DFT results

- C10H8N2 (space group P21/c): rVV10 electron effective mass 4.80 m₀
- W2N3 (space group P63/mmc), at 6 GPa: r²SCAN+D3(BJ)-ATM+SOC electronic DOS in a window of about ±0.2 eV centered on the Fermi energy 0.359 states/eV per atom
- AuInSb (space group F-43m, #216): DFT-LDA electronic DOS in a window of about ±0.2 eV centered on the Fermi energy 0.534 states/eV per atom, Fermi-surface average of v_F 8.316 10⁵ m/s
- NbRu (space group P4/nmm, #129): r2SCAN meta-GGA mean atomic volume 16.0 Å³ per atom; vs observed: NbRu (P4/mmm): volume 15.88 Å³/atom (diffraction)
- ZrRuSb (space group P31m): PET-OMat-S (machine-learned potential) formation enthalpy -0.54 eV atom⁻¹
- Pd3Se5W (space group R3, #146): DFT (PBEsol) formation enthalpy -0.08 eV atom⁻¹
- Sc4In3N7 (space group I4/mmm): r2SCAN meta-GGA mean atomic volume 12.0 Å³ per atom
- LaNiO3 (space group Imma): r2SCAN meta-GGA mean atomic volume 11.1 Å³ per atom; vs observed: LaNiO3 (R-3c): volume 11.30 Å³/atom (diffraction)
- AsHfSbTi (space group P63mc, #186): PET-MAD-S 1.6 (machine-learned potential) formation enthalpy -0.75 eV atom⁻¹
- La2Sn3Zn5 (space group P-4m2, #115), cell parameters taken from La2Zn5Ga3: r²SCAN+SOC electronic DOS in a window of about ±0.2 eV centered on the Fermi energy 0.278 states/eV per atom
- MgSe2V (space group C2/m, #12): r2SCAN meta-GGA bulk modulus 74 GPa
- Co2GeNb2Si (space group P-4m2, #115): MACE-MPA-0 (machine-learned potential) polycrystalline shear modulus in the Voigt-Reuss-Hill approximation 81.56 GPa, modulus of elasticity (Hill average) 215.0 GPa, C11 306.1 GPa, C12 138.5 GPa, C13 146.1 GPa, C33 297.2 GPa
- Pb3Pd (space group Pmmn, #59): DFT (PBEsol) mean atomic volume 25.8 Å³ per atom
- Ag2NiO4Pb (space group P2/m, #10): HSE06 hybrid DFT (remark: not the ground state) total magnetic moment per atom 0.25 μB/atom
- BaSr5 (space group P4/mmm, #123): DFT (PBEsol) bulk modulus 12 GPa
- Bi2NiV6 (space group P-62m, #189): PET-OMat-S (machine-learned potential) mean atomic volume 16.5 Å³ per atom